{"formula": "Co-Ir-Ni-Cu compound Co2Ir2NiCu3", "sg": "#1", "case": "(001) biaxial strain, ε = +1.6%", "xc": "PBE", "d_max from Co to its first coordination shell [Å]": 2.770, "strain perpendicular to the (001) plane [%]": -1.087}
{"formula": "Fe-Ru-Ni compound Fe2RuNi", "sg": "#123", "case": "in the Fe2CoNi lattice", "xc": "PBE", "remark": "doubtful", "net magnetic moment μ [Bohr magnetons per atom]": 1.5}
{"formula": "39R-SiC", "sg": "R3m", "case": "+1.5% uniaxial strain along [0001]", "xc": "PBEsol", "average lateral strain [%]": -0.132}
{"formula": "tetragonal HfO2", "case": "uniaxial strain ε = -2.4% along [001]", "xc": "MACE-MPA-0+D3(BJ) (machine-learned potential)", "V/N [Å3/atom]": 11, "expt.": "unstrained HfO2 (P21/c): volume = 11.53 Å³/atom (diffraction)"}